{"compound": "Ga4As3F3", "space_group": "Cm, No. 8", "method": "DFT (PBEsol)", "remark": "doubtful: the cells may differ in a second way, such as a distortion that only some of them made, so their differences needn't come from the stated change", "hole effective mass (harmonic mean over directions) [m_e]": 0.134}
{"compound": "HfSiO4", "space_group": "P-4m2", "method": "MS2", "hole effective mass (harmonic mean over directions) [m_e]": 3.494}
{"compound": "Cu2ZnSiTe3S", "space_group": "Pc, No. 7", "method": "DFT (PBEsol)", "hole effective mass (harmonic mean over directions) [m_e]": 0.251}
{"compound": "BaSbO3", "space_group": "C2/m, No. 12", "system": "+2.25% uniaxial strain along [001], other dimensions held", "method": "DFT (PBEsol)", "remark": "doubtful", "hole effective mass (harmonic mean over directions) [m_e]": 0.646}
{"compound": "CuZnHgBSe4", "space_group": "I-4, No. 82", "system": "+0.5% uniaxial strain along [100]", "method": "DFT (PBEsol)", "remark": "doubtful: the gap is so narrow that the bands may be inverted", "hole effective mass (harmonic mean over directions) [m_e]": 0.181}
{"compound": "CuAgSbO3", "space_group": "Pc, No. 7", "method": "DFT (PBEsol)", "remark": "doubtful", "hole effective mass (harmonic mean over directions) [m_e]": 2.837}
{"compound": "TeSeO4", "space_group": "P-1, No. 2", "method": "PBEsol+D3(BJ)", "remark": "doubtful", "hole effective mass (harmonic mean over directions) [m_e]": 2.046}
{"compound": "Ga5Al3TeSe7", "space_group": "P3m1, No. 156", "system": "-0.75% biaxial strain in the (0001) plane", "method": "r²SCAN+D3(BJ)", "hole effective mass (harmonic mean over directions) [m_e]": 0.275, "E(ε) − E(0) [meV/atom]": 1.174, "mean in-plane stress (negative in compression) [GPa]": -0.939}
{"compound": "InGaZnO4", "space_group": "R3m", "system": "+3% biaxial strain in the (11-20) plane, other dimensions held", "method": "r²SCAN+D4", "hole effective mass (harmonic mean over directions) [m_e]": 1.169}
{"compound": "Ag3InP2O8", "space_group": "C2/m", "system": "+3% biaxial strain in the (001) plane, other dimensions held", "method": "AK13", "hole effective mass (harmonic mean over directions) [m_e]": 2.993}
{"compound": "Mg3Zn3Se4Te2", "space_group": "P3m1, No. 156", "method": "AM05", "hole effective mass (harmonic mean over directions) [m_e]": 0.451}
{"compound": "CsKCa2Sb2", "space_group": "P4mm, No. 99", "method": "r2SCAN meta-GGA", "remark": "doubtful", "hole effective mass (harmonic mean over directions) [m_e]": 1.116}
{"compound": "3R-WS2", "method": "rev-vdW-DF2", "hole effective mass (harmonic mean over directions) [m_e]": 0.679, "observed": "WS2 (single layer, P63/mmc): hole mass = 0.39 m_e (monolayer, film, 300 K, parabolic fit of ARPES bands)"}
{"compound": "C6H6AlIO2", "space_group": "P-1, No. 2", "method": "HSE06+D3", "remark": "doubtful", "hole effective mass (harmonic mean over directions) [m_e]": 3.841}
{"compound": "C3H12GaN", "space_group": "R3m, No. 160", "system": "at 6 GPa", "method": "rVV10", "remark": "doubtful", "hole effective mass (harmonic mean over directions) [m_e]": 1.078}
{"compound": "CdZnTe2", "space_group": "P-4m2", "system": "+3% uniaxial strain along [110]", "method": "AM05", "hole effective mass (harmonic mean over directions) [m_e]": 0.162}